{"formula": "WFe4", "sg": "I4/mmm", "xc": "PBEsol", "remark": "without LO-TO splitting", "top optical phonon [cm-1]": 304}
{"formula": "AlSeI", "sg": "C2/m", "xc": "HSE06+D3", "remark": "without LO-TO splitting", "top optical phonon [cm-1]": 441}
{"formula": "GaAl6P4As3", "sg": "R3m, No. 160", "case": "+2% isotropic strain within the (11-20) plane", "xc": "r2SCAN", "remark": "without LO-TO splitting", "top optical phonon [cm-1]": 454}
{"formula": "MgYPdRh", "sg": "F-43m, No. 216", "xc": "PET-OMAD-S (machine-learned potential)", "remark": "without LO-TO splitting", "top optical phonon [cm-1]": 253}
{"formula": "VNb6In", "sg": "Pm-3, No. 200", "xc": "SevenNet-0 (machine-learned potential)", "remark": "without LO-TO splitting", "top optical phonon [cm-1]": 235}
{"formula": "CsIrSe2", "sg": "P-3m1, No. 164", "case": "lattice fixed to that of CsIrS2", "xc": "optB86b-vdW", "remark": "without LO-TO splitting", "top optical phonon [cm-1]": 244}
{"formula": "LiCaCoH6", "sg": "F-43m", "xc": "r2SCAN", "remark": "without LO-TO splitting", "top optical phonon [cm-1]": 1906}
{"formula": "PtAs2O2", "sg": "R-3m, No. 166", "case": "pressure: 3 GPa", "xc": "rVV10", "remark": "without LO-TO splitting", "top optical phonon [cm-1]": 545}
{"formula": "Zr3Hf2AlC2", "sg": "P3m1", "xc": "SevenNet-0 (machine-learned potential)", "remark": "without LO-TO splitting", "top optical phonon [cm-1]": 560}
{"formula": "Ta2Mo2CN3", "sg": "Pmm2, No. 25", "xc": "PBEsol", "remark": "without LO-TO splitting", "top optical phonon [cm-1]": 672}
{"formula": "ordered ScBr2I0.5Cl0.5", "sg": "Cm, No. 8", "xc": "HSE06+D3", "remark": "without LO-TO splitting", "top optical phonon [cm-1]": 314}
{"formula": "AgRhCuSi", "sg": "F-43m, No. 216", "xc": "PET-MAD-S 1.6 (machine-learned potential)", "remark": "without LO-TO splitting", "top optical phonon [cm-1]": 227}
{"formula": "ordered LuSc0.5In0.5N2", "sg": "P4/mmm, No. 123", "xc": "PBEsol", "remark": "without LO-TO splitting", "top optical phonon [cm-1]": 497}
{"formula": "LaLi4In", "sg": "Cmmm, No. 65", "xc": "HSE06", "remark": "without LO-TO splitting", "top optical phonon [cm-1]": 401}
{"formula": "rock-salt AgCl", "sg": "Fm-3m, No. 225", "case": "uniaxially strained by +1.6% along [111]", "xc": "r2SCAN", "remark": "without LO-TO splitting", "top optical phonon [cm-1]": 119, "experiment": "unstrained AgCl (Fm-3m): highest zone-centre phonon 105 cm⁻¹ (290 K, far-infrared reflection)"}
{"formula": "YAlP2", "sg": "P3m1", "xc": "MACE-MPA-0 (machine-learned potential)", "remark": "without LO-TO splitting", "top optical phonon [cm-1]": 365}
{"formula": "LaHBrI", "sg": "R3m, No. 160", "xc": "rVV10", "remark": "without LO-TO splitting", "top optical phonon [cm-1]": 931}
{"formula": "PtCu2Sn2", "sg": "P-6m2, No. 187", "xc": "PET-MAD-S 1.6 (machine-learned potential)", "remark": "without LO-TO splitting", "top optical phonon [cm-1]": 221}
{"formula": "Pb4CdS3Se2", "sg": "I4mm", "xc": "MACE-MPA-0 (machine-learned potential)", "remark": "without LO-TO splitting", "top optical phonon [cm-1]": 225}
{"formula": "Tl3TeI", "sg": "C2/m, No. 12", "xc": "r2SCAN+rVV10", "remark": "without LO-TO splitting", "top optical phonon [cm-1]": 107}
{"formula": "CdI2-type SnSe2", "case": "uniaxially strained by +1.5% along [11-20]", "xc": "PET-OMat-S+D3(BJ) (machine-learned potential)", "remark": "without LO-TO splitting", "top optical phonon [cm-1]": 235}
{"formula": "ordered Sc0.8Ga0.2N", "sg": "Immm, No. 71", "xc": "SevenNet-0 (machine-learned potential)", "remark": "without LO-TO splitting", "top optical phonon [cm-1]": 667}
{"formula": "BaSn2I6", "sg": "R-3m", "xc": "optB88-vdW", "remark": "without LO-TO splitting", "top optical phonon [cm-1]": 140}
{"formula": "HgGa7", "sg": "Fm-3m, No. 225", "xc": "PET-OMat-S (machine-learned potential)", "remark": "without LO-TO splitting", "top optical phonon [cm-1]": 129}
{"formula": "InGaSe2", "sg": "R-3m", "xc": "vdW-DF-C09", "remark": "without LO-TO splitting", "top optical phonon [cm-1]": 159}
{"formula": "AuGeAs2", "sg": "C2/m, No. 12", "case": "pressure: 5 GPa", "xc": "HSE06", "remark": "without LO-TO splitting", "top optical phonon [cm-1]": 264}
{"formula": "Al4Se3S2", "sg": "C2/m, No. 12", "case": "lattice fixed to that of In4Se3S2", "xc": "r2SCAN", "remark": "without LO-TO splitting", "top optical phonon [cm-1]": 334}
{"formula": "Ge3Si11", "sg": "R3m", "xc": "PBEsol", "remark": "without LO-TO splitting", "top optical phonon [cm-1]": 494}
{"formula": "InGa2AlSb4", "sg": "C2/m", "xc": "PBEsol", "remark": "without LO-TO splitting", "top optical phonon [cm-1]": 221}
{"formula": "CuYTe2", "sg": "R3m, No. 160", "xc": "rVV10", "remark": "without LO-TO splitting", "top optical phonon [cm-1]": 216}
{"formula": "YFI2", "sg": "P63/mmc, No. 194", "case": "+3% (11-20) biaxial strain, out-of-plane dimension fixed", "xc": "HSE06+D3", "remark": "without LO-TO splitting", "top optical phonon [cm-1]": 297}
{"formula": "AgCd2AlTe4", "sg": "I-42m", "case": "at 3 GPa", "xc": "PBEsol", "remark": "without LO-TO splitting", "top optical phonon [cm-1]": 321}